DFT results

Q: What does DD-PBE0 give for H₈N₂ClF [F-43m, no. 216]?
A: The calculated minimum direct band gap is 9.136 eV.

Task: estimate the PET-OMat-S (machine-learned potential) result for Fe₂N [P-3m1, no. 164].
Answer: cell volume per atom 9.5 A^3/atom
Measurements on Fe2N (P-31m) find a volume of 9.75 Å³/atom (diffraction).